Calculations on Y4Ge2Br3Cl [Cm] with TM (remark: doubtful: the gap is so narrow that the bands may be crossed or inverted) yield a calculated smallest direct gap of 0.107 eV.
Calculations on K5H4Cl [Immm] with SOGGA yield a formation energy of -0.52 eV/atom.
With hybrid DFT (HSE06), we obtain for Y2CrN [R-3m] (-1.5% biaxial strain in the (0001) plane) a calculated band gap of 0.00 eV.
With HSEsol, we obtain for Nb5Ru [P4/mmm] a lowest optical phonon at the zone centre (negative if imaginary) of 85.65 cm⁻¹.
With hybrid DFT (HSE06), we obtain for ZrNbMoCu [F-43m] (at the lattice parameters of ZrNbMoIr) a calculated band gap of 0.00 eV.
With DFT (PBEsol), we obtain for Al4NAs3 [Pmm2] (at the lattice parameters of Ga4NAs3) a density of states within about 0.2 eV of the Fermi level of 0.040 states/eV per atom.
With DFT (PBEsol), we obtain for Mg2Si [Fm-3m] (under biaxial strain of -2% in the (111) plane) a volume of 20.4 Å³/atom. When unstrained Mg2Si (Fm-3m) is measured, the volume is 21.22 Å³/atom (diffraction).
Calculations on MoPt [Pmma] (applied [010]–[001] shear of +1.2%) with vdW-DF3-opt2 yield a density of states within about 0.2 eV of the Fermi level of 0.751 states/eV per atom, a mean Fermi velocity of 3.689 10⁵ m/s, an energy relative to the unstrained cell of 0.912 meV/atom and a shear stress of 1.595 GPa.
With DFT (PBEsol), we obtain for HfPb2GeO8 [Imm2] a lowest optical phonon at the zone centre (negative if imaginary) of 42.01 cm⁻¹, a mean lattice thermal conductivity at 300 K of 7.931 W/(m K) and a mean lattice thermal conductivity at 300 K with a single isotope of each element of 7.960 W/(m K).
Calculations on LaGaSi [C2/m] with DFT-LDA yield a density of states within about 0.2 eV of the Fermi level of 0.375 states/eV per atom.
With hybrid DFT (HSE06), we obtain for BeZnTe2 [Pmc21] a volume of 25.5 Å³/atom.
Calculations on Pd8B3C [P422] (on the lattice of Co8B3C) with SevenNet-l3i5 (machine-learned potential) yield a lowest optical phonon at the zone centre (negative if imaginary) of -249.7 cm⁻¹.
Calculations on NbIr3 [P63/mmc] (on the lattice of WIr3) with DFT (r2SCAN) (remark: doubtful) yield a density of states within about 0.2 eV of the Fermi level of 0.320 states/eV per atom.
With DFT (PBEsol), we obtain for AlB2N3 [Imm2] a shear modulus (Hill average) of 216.7 GPa, a Young's modulus (Hill average) of 524.5 GPa, a Poisson's ratio (Hill average) of 0.210, a Vickers hardness (empirical estimate) of 32.71 GPa and a longitudinal speed of sound in a polycrystal of 13.06 km/s.
With r²SCAN+D3(BJ)-ATM, we obtain for Y3NbO7 [Cmcm] a lowest optical phonon at the zone centre (negative if imaginary) of -91.16 cm⁻¹, a mean electronic relative permittivity of 4.526 and a long-wavelength refractive index (mean over directions) of 2.127.
Calculations on HgCdC4N4S4 [I-4] with DFT (r2SCAN) (remark: doubtful: two programs disagree under PBEsol) yield a lattice constant c of 4.241 Å. In experiments on it, c = 4.218 Å (X-ray diffraction).
Calculations on TiMnPb [P63/mmc] with PBEsol+SOC (remark: doubtful) yield a density of states within about 0.2 eV of the Fermi level of 0.935 states/eV per atom, a largest spin moment on one atom of 3.264 μB and a largest orbital moment on one atom, in size of 0.037 μB.
With r²SCAN+SOC, we obtain for Zr2N [I41/amd] (under biaxial strain of +3% in the (001) plane) a density of states within about 0.2 eV of the Fermi level of 0.488 states/eV per atom, an energy relative to the unstrained cell of 30.45 meV/atom and a mean in-plane stress, positive in tension of 9.141 GPa.
Calculations on Pd2P [Fm-3m] with PET-OMat-S (machine-learned potential) yield a shear modulus (Hill average) of 23.62 GPa, a Young's modulus (Hill average) of 67.39 GPa, an elastic constant C11 of 167.3 GPa, an elastic constant C12 of 145.4 GPa, an elastic constant C44 of 39.28 GPa and a Poisson's ratio (Hill average) of 0.426.
With DFT-LDA, we obtain for PtPd3Ge2Si2 [Amm2] (at the lattice parameters of PtNi3Ge2Si2) a calculated band gap of 0.00 eV.
With HISS, we obtain for Cd4Zn3S5Te2 [R3m] (+1% (0001) biaxial strain, out-of-plane dimension fixed) a calculated smallest direct gap of 0.868 eV, an energy relative to the unstrained cell of 1.939 meV/atom and a mean in-plane stress, positive in tension of 1.231 GPa.
Calculations on Ca4Bi6O13 [Amm2] (P = 15 GPa) with r²SCAN+D3(BJ) yield a calculated band gap of 2.13 eV. Experimentally, Ca4Bi6O13 (Amm2) at ambient pressure has a band gap of 2.82 eV (powder, diffuse reflectance).
With r²SCAN+D3(BJ), we obtain for CaI2 [R-3m] (remark: without LO-TO splitting) a highest zone-center phonon frequency of 207 cm-1.
With evGW@r²SCAN, we obtain for CaMnSiCO6 [R3] a calculated band gap of 6.13 eV.